DFT results

formula  space group  system  theory  remark  result  experimental value
In4Se3S2  C2/m  -  GGA-PBEsol  -  formation energy -0.5 eV per atom  -
MoCr8  I4/mmm  (101) surface, 5.4 Å film  v2-sregTM  -  electronic DOS in a window of about ±0.2 eV centered on the Fermi energy 1.360 states/eV per atom  -
Ba₅Zn₄Ga (110) surface  P4/mmm  5.6 Å film  r²SCAN  -  ⟨d_NN⟩ 3.256 Å; z_max − z_min of the slab's atomic positions 3.245 Å; minimum distance between any two atoms 3.228 Å  -
CaIrO3-type MgGeO₃  -  P_Mg center, 1 in 6  B1WC  doubtful  calculated max. energy gap near E_F 1.149 eV  undoped MgGeO3 (Pbca): optical gap 5.68 eV (polycrystal, 295 K, diffuse reflectance)
BaCuO₆I  P312  -  PBEsol+DMFT  -  largest persistent d-electron local moment in the paramagnet 1.590 μB; largest instantaneous d-shell moment m_inst 1.678 μB  -
Ga₁₃CN  R3m  -  GGA-PBEsol  -  volume 19 Å³/atom  -
HfZr₂N (010) surface  Immm  4.4 Å film  GGA-PBEsol  -  electron work function 3.3 eV  -
TiVRuSn (110) surface  F4̄3m  11.1 Å film  HSE  -  total magnetic moment per atom 0.8 μB/atom  -
Hf₃Ti₂S₂Se₈  C2/m  2D sheet, 2 layers  rev-vdW-DF2  doubtful: the gap is so narrow that the bands may be crossed or inverted  calculated E_gap 0.1 eV  -
MgY2Ag  Fm-3m  Pt substituting for Ag, 1 in 8  GGA-PBEsol  -  electronic DOS in a window of about ±0.4 eV centered on the Fermi energy 0.974 states/eV per atom  -
Ca2YZn3  -  (110) film, about 8 Å thick, with Ba for the outermost Ca  HSE  -  electron work function 2.7 eV  -
NbAsSe₅  P2₁/m  2D sheet, 2 layers  r2SCAN+D3(BJ)  -  electron work function 4.8 eV  -
BeHgZnTe3  Imm2  (010) surface, 8.5 Å film  sX-LDA  -  calculated E_gap 1.8 eV  -
Pb₂CdS₃  Imm2  -  r²SCAN  -  electron effective mass 0.24 mₑ  -
VSnS3Te  P3m1  neutral S-on-Te antisite, 24-atom cell, from the pure elements  r²SCAN  doubtful: it includes the strain energy of another functional's geometry  E_f -0.7 eV  -
CuPt-ordered In₂PAs  R3m  Ga_In center (next to 3 As and 1 P), 1 in 14  PBEsol+D3  -  calculated energy gap between occupied and unoccupied states 0.032 eV  -